{"formula": "Na3BO3", "sg": "Cmc21", "xc": "r2SCAN", "incompressibility [GPa]": 52, "G [GPa]": 30, "E [GPa]": 75}
{"formula": "Cs4LuSc3O8", "sg": "P1", "xc": "r2SCAN", "incompressibility [GPa]": 46, "G [GPa]": 18, "E [GPa]": 49}
{"formula": "LiOH", "sg": "I41/acd", "xc": "r2SCAN", "incompressibility [GPa]": 52, "G [GPa]": 33, "E [GPa]": 81, "expt.": "LiOH (P4/nmm): bulk modulus = 11.4 GPa (neutron powder diffraction)"}
{"formula": "CsLiN₂H₄", "sg": "P6₂22, #180", "xc": "r2SCAN+rVV10", "incompressibility [GPa]": 24, "G [GPa]": 10, "E [GPa]": 27}
{"formula": "intermetallic Ti₃Ir₂PdGa₃", "sg": "P6̄2m, #189", "xc": "r2SCAN", "incompressibility [GPa]": 185, "G [GPa]": 86, "E [GPa]": 224}
{"formula": "cubic NbC", "xc": "r2SCAN", "incompressibility [GPa]": 313, "G [GPa]": 215, "E [GPa]": 524, "expt.": "bulk modulus = 296 GPa, shear modulus = 188 GPa (B1, 300 K), Young's modulus = 580 GPa"}
{"formula": "lithium niobium oxide Li₃NbO₄", "sg": "Cmcm, #63", "xc": "r2SCAN", "incompressibility [GPa]": 61, "G [GPa]": 21, "E [GPa]": 58}
{"formula": "rubidium cadmium fluoride RbCdF₃", "sg": "R3̄, #148", "xc": "r2SCAN", "incompressibility [GPa]": 40, "G [GPa]": 12, "E [GPa]": 32, "expt.": "RbCdF3 (Pm-3m): shear modulus = 25.7 GPa; RbCdF3 (cubic perovskite, Pm-3m): bulk modulus = 61.4 GPa (298 K, adiabatic, from single-crystal elastic constants, ultrasonic pulse)"}
{"formula": "RbInO₄H₄", "sg": "C2, #5", "xc": "r2SCAN", "incompressibility [GPa]": 33, "G [GPa]": 16, "E [GPa]": 41}
{"formula": "Li3CoF5", "sg": "P21", "xc": "r2SCAN+U", "incompressibility [GPa]": 71, "G [GPa]": 39, "E [GPa]": 99}
{"formula": "lithium uranium oxide Li₃UO₄", "sg": "I4/mmm, #139", "xc": "r2SCAN+U", "incompressibility [GPa]": 104, "G [GPa]": 69, "E [GPa]": 170}
{"formula": "Bi₂NbO₈As", "sg": "I4̄, #82", "xc": "r2SCAN", "incompressibility [GPa]": 139, "G [GPa]": 30, "E [GPa]": 84}
{"formula": "intermetallic K₂Ba₂Pt", "sg": "P3m1, #156", "xc": "r2SCAN+rVV10", "incompressibility [GPa]": 9, "G [GPa]": 3, "E [GPa]": 9}
{"formula": "CsTa3Te3", "sg": "P21/m", "xc": "r2SCAN+rVV10", "incompressibility [GPa]": 29, "G [GPa]": 16, "E [GPa]": 40}
{"formula": "SrCaTi2O6", "sg": "Pmc21", "xc": "r2SCAN+rVV10", "incompressibility [GPa]": 168, "G [GPa]": 98, "E [GPa]": 246}
{"formula": "rock-salt TaC", "sg": "Fm-3m", "xc": "r2SCAN", "incompressibility [GPa]": 341, "G [GPa]": 232, "E [GPa]": 567, "expt.": "bulk modulus = 283 GPa (rock salt, single crystal, from measured single-crystal elastic constants), shear modulus = 221 GPa, Young's modulus = 560 GPa"}
{"formula": "LiAuSb", "sg": "F-43m", "xc": "r2SCAN", "incompressibility [GPa]": 68, "G [GPa]": 20, "E [GPa]": 54}
{"formula": "zinc iridium telluride ZnIr₂Te₄", "sg": "Fd3̄m, #227", "xc": "r2SCAN+rVV10", "incompressibility [GPa]": 86, "G [GPa]": 40, "E [GPa]": 103}
{"formula": "rubidium lithium aluminum fluoride Rb₂LiAlF₆", "sg": "Fm3̄m, #225", "xc": "r2SCAN", "incompressibility [GPa]": 51, "G [GPa]": 18, "E [GPa]": 49}
{"formula": "barium rhenium oxide BaRe₂O₈", "sg": "I4̄, #82", "xc": "r2SCAN", "incompressibility [GPa]": 24, "G [GPa]": 11, "E [GPa]": 29}
{"formula": "TcSiP", "sg": "C2/m, #12", "xc": "r2SCAN", "incompressibility [GPa]": 201, "G [GPa]": 142, "E [GPa]": 344}
{"formula": "LiOsAl2", "sg": "Fm-3m", "xc": "r2SCAN", "incompressibility [GPa]": 146, "G [GPa]": 69, "E [GPa]": 180}
{"formula": "lithium nickel fluoride Li₂NiF₄", "sg": "I4/mmm, #139", "xc": "r2SCAN+U", "incompressibility [GPa]": 72, "G [GPa]": 42, "E [GPa]": 106}
{"formula": "intermetallic TiRh₆Ir₃", "sg": "C2/m, #12", "xc": "r2SCAN", "incompressibility [GPa]": 296, "G [GPa]": 168, "E [GPa]": 424}
{"formula": "yttrium nickel silicide YNi₂Si₂", "sg": "I4/mmm, #139", "xc": "r2SCAN", "incompressibility [GPa]": 140, "G [GPa]": 61, "E [GPa]": 161}
{"formula": "sodium praseodymium tungsten oxide Na₅PrW₄O₁₆", "sg": "I4₁/a, #88", "xc": "r2SCAN", "incompressibility [GPa]": 36, "G [GPa]": 18, "E [GPa]": 46}
{"formula": "intermetallic Li₆Cu₈Zn₁₅", "sg": "R3̄m, #166", "xc": "r2SCAN", "incompressibility [GPa]": 94, "G [GPa]": 41, "E [GPa]": 107}